DFT results

| crystal | symmetry | system | functional | remark | result | measured |
|---|---|---|---|---|---|---|
| Ni | Fm-3m | - | MACE-MPA-0 (machine-learned potential) | - | isotropic shear modulus μ (Hill approximation) 94.93 GPa; aggregate Young's modulus Y (VRH) 248.4 GPa; elastic constant C11 290.1 GPa; elastic constant C12 179.1 GPa; elastic constant C44 136.0 GPa | shear modulus 80 GPa, Young's modulus 207 GPa (bulk), C11 248.1 GPa (single crystal, 300 K), C12 147.3 GPa (cubic, single crystal, 298 K), C44 118 GPa (fcc, single crystal) |
| Na₃InF₆ (sodium hexafluoroindate) | Fm-3m | - | HSEsol | - | computed min. direct gap 6.957 eV | - |
| MnCo₂Fe₃ | P-3m1 | - | MACE-MPA-0 (machine-learned potential) | - | lowest optical phonon frequency at Γ (imaginary shown as negative) 142.2 cm⁻¹ | - |
| In₂LaN₃ | P-3m1 | - | r2SCAN meta-GGA | doubtful | reciprocal of the direction-averaged inverse hole effective mass 0.642 m_0 | - |
| NbTaCN | Pm | ε_[100] = -1.5%, uniaxial | DFT (PBE) | - | mean atomic volume 13.6 Å³ per atom | - |
| ZrCu | Pm-3m | ε_[110] = +1%, uniaxial | SevenNet-0 (machine-learned potential) | - | total energy per atom referenced to zero strain 0.209 meV/atom; uniaxial stress σ (positive in tension) 0.395 GPa | - |
| GeSiAs₂O | Cc | - | DFT (PBEsol) | - | average distance from the As site to its 3 nearest neighbors 2.418 Å | - |
| TaAsCl | R3m | - | PBE+D3(BJ) | - | mean atomic volume 19.3 Å³ per atom | - |